Simulation summary

* γ-silicon nitride, Bi substituting for Si (6-fold site), 1 out of 12: RPBE+D3 calculated largest spacing between adjacent energy levels near the Fermi level 0.554 eV, calculated energy gap between occupied and unoccupied states 0.000 eV [observed: undoped Si3N4 (Fd-3m): band gap 4.85 eV (powder, soft X-ray emission and absorption)]
* BaSrTi2O6 in R3m, neutral O vacancy (5-fold site), 40-atom cell: DFT-PBEsol (remark: doubtful: the moment doesn't fit the electron count, so bands are partly filled on this k-mesh) calculated largest spacing between adjacent energy levels near the Fermi level 1.825 eV, calculated energy gap between occupied and unoccupied states 0.000 eV [observed: Ba0.5Sr0.5TiO3 (alloy, Pm-3m): optical gap 3.05 eV (film, spin-coated at 5500 rpm on Si, annealed at 850 C, Tauc plot from reflectance)]
* PtSe6SnZr, In substituting for Sn in a sheet, 1 out of 4: RPBE calculated largest spacing between adjacent energy levels near the Fermi level 0.924 eV, calculated energy gap between occupied and unoccupied states 0.000 eV
* InN3Sc2 in P-3m1: AM05 calculated largest spacing between adjacent energy levels near the Fermi level 0.719 eV, calculated energy gap between occupied and unoccupied states 0.719 eV
* selenium in P3121: r2SCAN+D3(BJ) calculated largest spacing between adjacent energy levels near the Fermi level 0.658 eV, calculated energy gap between occupied and unoccupied states 0.658 eV [observed: band gap 1.8 eV (hexagonal selenium, quoted experimental value)]
* zinc silicon nitride in R3m, O substituting for N (next to 1 Si), 1 out of 14: DFT (LDA) calculated largest spacing between adjacent energy levels near the Fermi level 1.041 eV, calculated energy gap between occupied and unoccupied states 0.000 eV
* ordered Hf0.25Ti0.25Zr0.5O2 in Fmm2: HSEsol calculated largest spacing between adjacent energy levels near the Fermi level 5.114 eV, calculated energy gap between occupied and unoccupied states 5.114 eV
* CdMnTe2 in Cm, neutral Te vacancy defect (next to 3 Cd and 1 Mn), cell size N_atoms = 32: DFT (LDA) calculated largest spacing between adjacent energy levels near the Fermi level 0.497 eV, calculated energy gap between occupied and unoccupied states 0.497 eV [observed: undoped CdMnTe2 (alloy, F-43m): band gap 2.2 eV (293 K, optical absorption edge)]
* tellurantimony (antimony telluride), Mg substituting for Sb, 7.14% Mg-doped: r2SCAN+D4 calculated largest spacing between adjacent energy levels near the Fermi level 0.536 eV, calculated energy gap between occupied and unoccupied states 0.000 eV [observed: undoped Sb2Te3 (R-3m): band gap 0.28 eV]
* AlGa2N3 in Imm2: optB86b-vdW calculated largest spacing between adjacent energy levels near the Fermi level 2.494 eV, calculated energy gap between occupied and unoccupied states 2.494 eV [observed: AlGa2N3 (alloy, P63mc): band gap 4.09 eV (film, photoluminescence peak)]
* AsLiN4NaP in I-4: DFT-PBE calculated largest spacing between adjacent energy levels near the Fermi level 4.122 eV, calculated energy gap between occupied and unoccupied states 4.122 eV
* AlBBaF2O3 in P-62c, La substituting for Ba, 16.7% La-doped: optB88-vdW (remark: doubtful: the moment doesn't fit the electron count, so bands are partly filled on this k-mesh) calculated largest spacing between adjacent energy levels near the Fermi level 6.547 eV, calculated energy gap between occupied and unoccupied states 0.000 eV [observed: undoped AlBBaF2O3 (P-62c): optical gap 7.52 eV (UV absorption edge)]
* ScSb3Se2Te4 in Cm, neutral Te vacancy (site 3 of 4), 30-atom cell: hybrid DFT (HSE06) calculated largest spacing between adjacent energy levels near the Fermi level 0.527 eV, calculated energy gap between occupied and unoccupied states 0.527 eV
* ordered WSe1.5Te0.5 in P3m1: PBE+D3(BJ) calculated largest spacing between adjacent energy levels near the Fermi level 0.745 eV, calculated energy gap between occupied and unoccupied states 0.745 eV
* ordered MoS0.5SeTe0.5 in P3m1: r2SCAN+D3(BJ) calculated largest spacing between adjacent energy levels near the Fermi level 0.595 eV, calculated energy gap between occupied and unoccupied states 0.595 eV
* ordered Mg0.5Zn0.5O in R-3m: AM05 calculated largest spacing between adjacent energy levels near the Fermi level 2.665 eV, calculated energy gap between occupied and unoccupied states 2.665 eV [observed: Mg0.5Zn0.5O (alloy): band gap 4.5 eV (film, metastable solid solution)]